First-principles data

Formula & Symmetry & System & Functional & Remark & Result & expt. \\
\hline
In5B2AsSb6 & R3m & - & PET-OMat-S (machine-learned potential) & - & formation energy 0.21 eV/atom & - \\
indium antimony telluride (In3SbTe2) & Immm & - & r2SCAN+D3(BJ)+SOC & - & density of states within about 0.2 eV of the Fermi level 0.286 states/eV per atom & - \\
Cu2TlAlTe4 & I-42m & - & r2SCAN & - & formation energy -0.30 eV/atom & - \\
SiGe & I212121 & - & r2SCAN & - & volume 21.4 Å³/atom & - \\
TaRuIrAl & Pmmm & - & PBEsol & - & lattice constant a 3.363 Å; lattice constant b 4.131 Å; lattice constant c 4.216 Å; density 14.21 g/cm³; mean distance to the nearest neighbour 2.663 Å & - \\
K2Mg2PSb & P4mm & - & PET-OMat-S (machine-learned potential) & - & bulk modulus 24 GPa & - \\
β-lead difluoride & - & - & AFQMC & - & bulk modulus 80 GPa & bulk modulus = 61 GPa (fluorite) \\
Mg2VI6 & P-31m & - & r2SCAN+D3(BJ)-ATM & doubtful & hole mass (harmonic mean over directions) 2.323 m_e & - \\
ScGaAl2N4 & P3m1 & -1% uniaxial strain parallel to [0001] & r2SCAN & - & lattice constant a 3.224 Å; lattice constant c 10.28 Å; density 4.033 g/cm³; mean distance to the nearest neighbour 1.924 Å; shortest distance from Al to its first shell of neighbours 1.888 Å; longest distance from Al to its first shell of neighbours 1.940 Å & - \\
HfTaNbC3 & P-3m1 & - & BLYP & - & volume 12.1 Å³/atom & - \\
Nb2TiC3 & Immm & - & PBEsol & without LO-TO splitting & highest zone-center phonon 650 cm-1 & - \\
LaAgF4 & P4/mmm & - & r2SCAN & - & lattice constant a 4.068 Å; lattice constant c 5.776 Å; density 5.606 g/cm³; mean distance to the nearest neighbour 2.453 Å; mean distance from La to its 8 nearest neighbours 2.432 Å & - \\
half-Heusler YPdSb & - & -2.4% (001) biaxial strain & HSE06 & - & calculated smallest direct gap 1.288 eV & - \\
NbMoSi2 & Imm2 & - & PET-OMat-S (machine-learned potential) & - & bulk modulus 175 GPa & - \\
MgGa2SiN4 & I-42m & +3% biaxial strain in the (001) plane & r2SCAN & - & strain normal to the (001) plane -3.991 % & - \\
WZ indium monoarsenide & - & -1.5% (0001) biaxial strain & r2SCAN+D4 & - & volume 27.6 Å³/atom & unstrained InAs (F-43m): volume = 27.79 Å³/atom (diffraction) \\
ZrSi4C2Ge3 & Imm2 & - & HISS & - & volume 16.8 Å³/atom & - \\
scheelite erbium vanadate & - & - & HSE06 & - & largest spin moment on one atom 2.958 μB & - \\
BaMgSe2 & Cmcm & - & PBEsol & without LO-TO splitting & highest zone-center phonon 317 cm-1 & - \\
RbLi2As & R-3m & - & HSE06 & doubtful: it includes the strain energy of another functional's geometry & formation energy -0.66 eV/atom & - \\
Hf2VTiN4 & Pmm2 & - & optB86b-vdW & - & density of states within about 0.2 eV of the Fermi level 0.486 states/eV per atom; spin polarisation near the Fermi level 19.33 %; largest spin moment on one atom 0.862 μB & - \\
Cd3AsBr3 & Pm & - & PBEsol & - & hole mass (harmonic mean over directions) 0.217 m_e; shear modulus (Hill average) 6.04 GPa; Young's modulus (Hill average) 16.01 GPa; Poisson's ratio (Hill average) 0.326; longitudinal speed of sound in a polycrystal 2.257 km/s & - \\
Pb2CGe & R3m & - & PET-OMAD-S (machine-learned potential) & without LO-TO splitting & highest zone-center phonon 481 cm-1 & - \\
Ba3SrGa4Si4 & P-6m2 & -0.75% uniaxial strain parallel to [0001] & HISS & - & volume 25.7 Å³/atom & - \\